Calculated properties

InAg2Y3 [P4/mmm] by LAK => theoretical VBM–CBM gap 0.00 eV
boron trisulfide [Cmc21], under uniaxial strain of +1% in the [100] direction by HSE06 => theoretical VBM–CBM gap 3.07 eV [measured: unstrained B2S3 (phase not stated): band gap = 3.7 eV]
Sn2SrCs2Se2S2 [C2/m] by HSE06 => theoretical VBM–CBM gap 1.55 eV
Sn3Hf2S10 [P-3m1] by LDA => theoretical VBM–CBM gap 0.92 eV
RbCl2 [I4/mmm] by DD-RSH-CAM => theoretical VBM–CBM gap 6.61 eV
ordered Ba0.5Ca0.5Mg [C2/m] by r2SCAN => theoretical VBM–CBM gap 0.00 eV
Al3PAs2 [Imm2], -3% isotropic strain within the (001) plane by HSE06 => theoretical VBM–CBM gap 1.84 eV
AuNaTe [F-43m] by MS2 => theoretical VBM–CBM gap 0.00 eV
AgKRbAs [P21/m] by rev-vdW-DF2 => theoretical VBM–CBM gap 1.10 eV
Fr3At2IBr3Cl3 [Cm] by M11 => theoretical VBM–CBM gap 7.65 eV
cadmium diphosphide [Pna21], uniaxial [010] strain of -1.5%, laterally clamped by r2SCAN50 => theoretical VBM–CBM gap 4.24 eV [measured: unstrained CdP2 (P43212): band gap = 2.06 eV (single crystal, 300 K)]
CuMo [P21/m] by PBEsol => theoretical VBM–CBM gap 0.00 eV
RhTa [Pnma] by LDA => theoretical VBM–CBM gap 0.00 eV [measured: RhTa (phase not stated): band gap = 0 eV (a metal, no gap)]
ordered Mg0.75Zn0.25O [P4/nmm], (001) in-plane biaxial strain of -2.25%, no out-of-plane cell relaxation by optB88-vdW => theoretical VBM–CBM gap 2.88 eV
GaAl4N3As2 [R3m] by HSE06 => theoretical VBM–CBM gap 0.00 eV
NiSr2BaS4 [C2/c] by r2SCAN (remark: not the ground state) => theoretical VBM–CBM gap 0.67 eV
BiSbSSe2 [Cm] by HSEsol => theoretical VBM–CBM gap 0.74 eV
Li2NaBrI2 [I4/mmm], at 3 gigapascals by DD-r2SCANH => theoretical VBM–CBM gap 6.77 eV
BaNi2Cu3 [P6/mmm] by HSE06 => theoretical VBM–CBM gap 0.00 eV
Li2YO6I [R-3], at 4 GPa by PBEsol => theoretical VBM–CBM gap 3.03 eV
Fe3Zr8Ge [P422] by PBEsol => theoretical VBM–CBM gap 0.00 eV
Na2H2S [C2/c] by WC => theoretical VBM–CBM gap 3.63 eV
L10 iron platinum [P4/mmm], at 12 gigapascals by HSE06 => theoretical VBM–CBM gap 0.00 eV
silver gallium diselenide [P42/m], in the AuGaSe2 lattice by HSE06 => theoretical VBM–CBM gap 3.19 eV [measured: unstrained AgGaSe2 (I-42d): band gap = 1.83 eV]